We ran rVV10 on orthorhombic Na2H11PO8 (space group Pmn21) (-1.5% uniaxial strain along [100]) and found that its volume per atom is 9.5 Å³/atom. As measured, unstrained Na2H11PO8 (Pmn21) has a volume of 9.72 Å³/atom (diffraction).
We ran HISS on tetragonal Y2AuPd3 (space group P4mm) (+1.5% uniaxial strain along [100], other dimensions held) and found that its computed bandgap energy is 0.00 eV.
We ran r²SCAN+D3(BJ) on rhombohedral TaS2 (space group R-3m) and found that its volume per atom is 19.5 Å³/atom. Measurements on TaS2 (Fmm2) find a volume of 35.06 Å³/atom (diffraction).
We ran PBEsol on cubic Ti (space group Fd-3m) and found that its net magnetic moment μ is 1.08 Bohr magnetons per atom.